First-principles data

Formula; Symmetry; Functional; Volume [Å³/atom]; expt.
AgTlTe; #198; DFT-r2SCAN; 31.3; AgTlTe (Pnma): volume 27.63 Å³/atom (diffraction)
In6Au4K; #187; DFT-r2SCAN; 23.3; volume 22.70 Å³/atom (293 K, diffraction)
BaNdO4B; #187; DFT-r2SCAN; 15.3; -
As2Se3; R-3m; vdW-DF3-opt2; 23.0; As2Se3 (P21/c): volume 25.93 Å³/atom (diffraction)
Ac2Cu; P-3m1; DFT-PBE; 35.9; -
lithium gallate; #122; DFT-r2SCAN; 10.8; LiGaO2 (Pna21): volume 10.75 Å³/atom (diffraction)
LaPdSb2; P4/nmm; r²SCAN+rVV10; 25.6; -
Ag2VO2(AsO4); P-1; r²SCAN+rVV10; 12.7; -
NiYP; #194; DFT-r2SCAN; 16.8; -
lanthanum oxytelluride; #139; r²SCAN+rVV10; 22.1; volume 22.13 Å³/atom (diffraction)
YTlGe2O7; #5; DFT-HSE06; 13.9; -
SnN2H6Br2; #12; r²SCAN+rVV10; 14.9; -
Ta2Na2O5F2; #46; DFT-r2SCAN; 13.3; -
cuprite-type palladium(I) oxide; -; DFT-r2SCAN; 14.9; -
AuCsS; #63; DFT-r2SCAN; 34.0; -
BaSi2B2O8; P321; DFT-r2SCAN; 12.1; BaSi2B2O8 (Pnma): volume 11.57 Å³/atom (diffraction)
IrRh3Sr2; #166; DFT-r2SCAN; 19.0; -
AlMgCa; #74; DFT-r2SCAN; 24.3; -
cubic cesium tin chloride; -; r²SCAN+rVV10; 33.7; volume 33.35 Å³/atom (diffraction)
RhYGe; #62; DFT (LDA); 17.8; -
stibioclaudetite (SbAsO3); -; HSE06+D3; 16.0; volume 16.33 Å³/atom (diffraction)
Ga7Zr9; #149; DFT-r2SCAN; 19.9; -
SnInSeCl; #129; vdW-DF3-opt2; 29.3; -
thallium fluoride; #141; rev-vdW-DF2; 23.1; TlF (Pma2): volume 21.63 Å³/atom (diffraction)